hexagonal molybdenum rhenium sulfide (MoReS4) in No. 187 / PBE+D3(BJ) / volume per atom: 17.0 Å³/atom
orthorhombic titanium molybdenum nitride (TiMoN) in No. 74, ε_[010] = -1%, uniaxial / GGA-PBEsol / volume per atom: 11.8 Å³/atom
rutile-type vanadium(II) fluoride, (001) plane strained biaxially by +1% / DFT-LDA / volume per atom: 11.7 Å³/atom [measured: unstrained VF2 (P42/mnm): volume 12.44 Å³/atom (diffraction)]
tetragonal yttrium ruthenium germanide (YRu2Ge2) in No. 139 / GGA-PBEsol / volume per atom: 17.3 Å³/atom [measured: volume 17.56 Å³/atom (diffraction)]
MgZnO2 in R-3m, +1.5% uniaxial strain along [0001] / MACE-MPA-0 (machine-learned potential) / volume per atom: 10.0 Å³/atom
trigonal Ag9InSbBi in No. 156 / AM05 / volume per atom: 19.0 Å³/atom
tetragonal lanthanum ruthenium phosphide (LaRu2P2) in No. 139, (110) plane strained biaxially by +2.4% / WC / volume per atom: 17.9 Å³/atom
orthorhombic hafnium zirconium tantalum oxide (Hf2ZrTaO8) in No. 25 / MACE-MPA-0 (machine-learned potential) / volume per atom: 11.2 Å³/atom
trigonal In2Ga3AsN6 in No. 156 / GGA-PBEsol / volume per atom: 13.2 Å³/atom
orthorhombic copper cobalt tin selenide (Cu2CoSnSe4) in No. 42, ε_[001] = -3%, uniaxial / MACE-MPA-0 (machine-learned potential) / volume per atom: 22.8 Å³/atom [measured: unstrained Cu2CoSnSe4 (I-42m): volume 22.72 Å³/atom (diffraction)]
rhombohedral NbTiCN in No. 160 / revPBE / volume per atom: 10.7 Å³/atom
monoclinic ordered Ge0.25Si0.75C in No. 8 / GFN1-xTB (tight binding) / volume per atom: 11.5 Å³/atom